Crystal  Space group  System  Theory  Result  measured
ordered Mg₀.₂₅Zn₀.₇₅Se  I4̄2m, No. 121  -  PBEsol with ACBN0's U's  average ACBN0 Hubbard U on the p orbitals of the most electronegative anion 4.8 eV  -
BeZnTe₂  I4̄2d, No. 122  -  HSE06+D3  theoretical minimum vertical gap between the valence and conduction bands 2.72 eV; theoretical energy gap including spin-orbit interaction 2.36 eV; theoretical density 5.66 g cm⁻³; energy above the convex hull of competing phases 8 meV per atom  -
TiZr₂N  Immm, No. 71  -  DFT (r2SCAN)  shear modulus G 78 GPa; Young's modulus E 199 GPa  -
Co₅Ge  Cmmm, No. 65  -  DFT (r2SCAN)  theoretical density 8.97 g cm⁻³; energy above the convex hull of competing phases 69 meV per atom; E_coh 4.55 eV atom⁻¹; density of states at the Fermi level 0.60 per eV per atom  -
ordered MgSn₀.₅Ge₀.₅N₂  Pmn2₁, No. 31  -  HSE06 with spin-orbit coupling, on the junction's k-mesh  theoretical bandgap of the junction crystal including SOC 2.73 eV  -
GaPt₆Zr  P4/mmm, No. 123  -  DFT (r2SCAN)  theoretical bandgap energy 0.00 eV  -
ZnIn2Te4  I-4  -  DD-r2SCANH with spin-orbit coupling  difference between the lowest direct and fundamental band gaps (E_dir − Eg) in DD-r2SCANH 0.00 eV  -
bridgmanite (MgSiO3)  Pnma  -  DFT (r2SCAN)  κph,a (300 K, r2SCAN BTE) 15.04 W/m·K; b-axis lattice thermal conductivity at 300 K from the Boltzmann transport equation with r2SCAN 16.04 W/m·K; c-axis lattice thermal conductivity at 300 K from the Boltzmann transport equation with r2SCAN 16.19 W/m·K; phonon mean free path at 50% cumulative lattice thermal conductivity at 300 K (BTE, r2SCAN) 50.8 nm; κL (avg., isotopically pure, 300 K, r2SCAN-BTE) 16.03 W/m·K; relative weight of four-phonon processes in the scattering of heat-conducting phonons at 300 K (r2SCAN Boltzmann transport) 7.2 %  thermal conductivity 5.1 W/(m K) (polycrystal, 295 K), thermal conductivity 5.1 W/(m K) (perovskite, polycrystal, 298 K, thermal diffusivity)
Al₅As₃Se₃ (132)  Pmm2, No. 25  -  r2SCAN+rVV10  surface energy σ 0.85 J/m²  -
Ni₂MgTb₂ (310)  P4/mbm, No. 127  NSP calculation  r2SCAN+rVV10  surface energy σ 1.40 J/m²  -
Al₈Mn₄Y  I4/mmm, No. 139  -  DFT (r2SCAN)  formation enthalpy -0.37 eV atom⁻¹  -
Bi2O2S  Pnnm  -  strained cells' levels (r2SCAN, without spin-orbit coupling)  deformation potential constant E1 for electrons 3.4 eV  -